Simulation summary

PBE gives Ag2HgO2 (I4/mmm) (on the lattice of K2HgO2) a nearest-neighbor distance averaged over all atoms of 2.162 Å and an average distance from the Ag site to its 5 nearest neighbors of 2.786 Å.
rSCAN gives CrNbC2 (R-3m) a V/N of 10 Å³/atom.
PET-OMat-S (machine-learned potential) predicts that Pb₂SnGe₃ (No. 119) has a C44 of 29.06 GPa.
PBEsol gives SnGe₂SiO₈ (No. 44) (+3% biaxial strain in the (100) plane, other dimensions held) a nearest-neighbor distance averaged over all atoms of 1.883 Å, a minimum first-shell distance around Si of 1.837 Å and a maximum first-shell bond length around silicon of 1.900 Å.
PBEsol predicts that Hf₂PbBaO₆ (No. 25) has a V/N of 14 Å³/atom.
PW91 predicts that Mn3FePt12 (P4/mmm) has a magnetization M of 1.1 μ_B/atom.
rev-vdW-DF2 gives SnPbSe₂ (No. 160) an E_form of -0.4 eV atom⁻¹.
LDA predicts that Mg₆Cd₂S₅Se₃ (No. 156) (remark: doubtful: it includes the strain energy of another functional's geometry) has an E_form of -1.2 eV atom⁻¹.
PBEsol predicts that NbP (No. 109) (at 7.5 GPa) has a minimum optical phonon frequency ω_min at the Γ point (imaginary modes negative) of 190.1 cm-1.
LDA gives WC-type MoN (No. 187) a V/N of 10 Å³/atom. In the lab, MoN (P63mc) shows a volume of 10.01 Å³/atom (diffraction).
PBE+D3(BJ) gives Zr₂Hf₃S₁₀ (No. 12) (+2% uniaxial strain along [010]) a V/N of 22 Å³/atom.
PBE+U gives CrFeBa₂F₉ (No. 4) a maximum site-projected spin moment of 3.770 μB.
PBEsol predicts that GaAl3N4 (P-43m) has a static ε_r of 9.
GFN1-xTB (tight binding) predicts that Pb4SSeTe2 (C2/m) (+1.5% uniaxial strain along [100], other dimensions held) has a total energy per atom referenced to zero strain of 2.506 meV/atom and an axial stress under uniaxial loading (tensile positive) of 1.960 GPa.
revPBE+D3(BJ) gives CuGe2N3 (Cmc21) (-2.4% biaxial strain in the (001) plane) a density of states within about 0.4 eV of the Fermi energy of 0.037 states/eV per atom.
PBEsol gives HgGaSn2O6 (R3) a lattice parameter a of 5.517 Å, a unit cell dimension c of 14.12 Å, a theoretical density of 8.079 g/cm^3, a nearest-neighbor distance averaged over all atoms of 2.075 Å, a minimum first-shell distance around O of 1.994 Å and a maximum first-shell bond length around oxygen of 2.256 Å.
LDA gives AlScLa₂O₆ (No. 123) (at 3 GPa) a V/N of 11 Å³/atom.
HSE06@PBE gives a two-dimensional structure of MoTe₂ (+4.5% uniaxial strain in its plane, at right angles to a shortest lattice vector) an EA of 3.5 eV.
PBE predicts that a sheet of WMoSe3Te (-0.75% uniaxial strain in its plane, at right angles to a shortest lattice vector) (remark: doubtful) has an ionisation energy of 5.3 eV.
PBEsol gives Mn3AuZn2 (Cmmm) (-1.6% uniaxial strain along [001]) a magnetization M of 1.6 μ_B/atom.
PBE predicts that Bi (No. 221) (at 10 GPa) has a mean magnitude of the group velocity on the Fermi surface of 18.19 10⁵ m/s.
PBE gives 4H-SiC (P63mc) (+0.8% biaxial strain in the (11-20) plane) a harmonic mean of the directional hole effective masses of 0.725 m₀. In the lab, unstrained SiC (4H, P63mc) shows a hole mass of 1 m_e (300 K).
r2SCAN gives AlGa2PAs2 (Imm2) (remark: doubtful) a m_e* of 0.36 m₀.
PBE gives TiTaN₂ (No. 174) a density of states within about 0.4 eV of the Fermi energy of 0.385 states/eV per atom.